[r2SCAN0] HgSi2O5 (space group P-1) (remark: without LO-TO splitting): highest optical phonon frequency at Γ = 1215 cm⁻¹
[r2SCAN] calcium silicon nitride (space group Pna2_1) (remark: without LO-TO splitting): highest optical phonon frequency at Γ = 997 cm⁻¹
[r2SCAN+U] SrMnO3 (space group Pm-3m) (remark: without LO-TO splitting): highest optical phonon frequency at Γ = 500 cm⁻¹; vs expt.: highest zone-centre phonon = 508 cm⁻¹ (polycrystal, 95.8% dense, 80 K, Raman)
[r2SCAN] Gd2Ge2O7 (space group Fd-3m) (remark: without LO-TO splitting): highest optical phonon frequency at Γ = 725 cm⁻¹